Task: estimate the DD-r²SCANH result for Mg2Cd3Se5 [R-3m, no. 166] (+3.6% shear strain between [1-100] and [11-20]).
Answer: theoretical Eg (direct) 1.784 eV

Q: What does PET-MAD-S 1.6+D3(BJ) (machine-learned potential) give for HgAlSCl [P3m1, no. 156]?
A: The bulk modulus is 23 GPa.

Q: What does r²SCAN+rVV10 give for BeAl2Se4 [I-4, no. 82] (remark: doubtful)?
A: The harmonic mean of the directional hole effective masses is 0.485 m₀.

Task: estimate the HSE12s result for orthorhombic copper germanium selenide (remark: doubtful).
Answer: theoretical band gap Eg 0.31 eV
Experimentally, it has a band gap of 0.78 eV.

Q: What does BEEF-vdW give for Sr3Al2As3P [C2, no. 5] (+1.2% uniaxial strain along [100])?
A: The V/N is 27.3 Å³/atom.

Q: What does r2SCAN give for LiTi2As3 [P-4m2, no. 115] (remark: without LO-TO splitting)?
A: The top zone-centre optical mode is 416 cm⁻¹.

Task: estimate the r2SCAN result for wurtzite cadmium(II) telluride [P6_3mc, no. 186] (+1% uniaxial strain along [0001], other dimensions held).
Answer: lowest optical-branch frequency at the BZ center (negative for an imaginary mode) 29.36 cm⁻¹

Q: What does RPA@r²SCAN give for WNi [P4/mmm]?
A: The heat of formation is 0.13 eV per atom.

Task: estimate the r2SCAN result for La2Br4ICl [Amm2].
Answer: unit-cell parameter a 9.354 angstrom, lattice parameter b 4.275 angstrom, lattice parameter c 13.53 angstrom, mass per unit volume 4.663 g/cc, mean NN distance 3.038 angstrom and min. Cl–1NN distance 2.823 angstrom

Task: estimate the PBEsol result for K2HgTe2 [I4/mmm].
Answer: V/N 44.8 Å³/atom

Task: estimate the PBEsol result for Ca7MgSeSTe6 [Pm].
Answer: bulk modulus 33 GPa

Task: estimate the PBEsol result for NiGeO3 [R3c, no. 161] (remark: not the ground state).
Answer: G_VRH 108.1 GPa, Hill-averaged Young's modulus 277.8 GPa, C11 379.1 GPa, C12 159.9 GPa, C13 138.8 GPa and C33 316.9 GPa